Simulation summary

H4ScNF4 (I4/mcm), at 2 GPa by PBE+D3(BJ) => V/N 9.8 Å³/atom [measured: H4ScNF4 (Pnma) at ambient pressure: volume = 10.73 Å³/atom (93 K, diffraction)]